| Crystal | Symmetry | Method | Volume [Å3/atom] | experimental value |
|---|---|---|---|---|
| L12 TiCo3 | Pm-3m | MACE-MPA-0 (machine-learned potential) | 11.7 | volume 11.38 Å³/atom (diffraction) |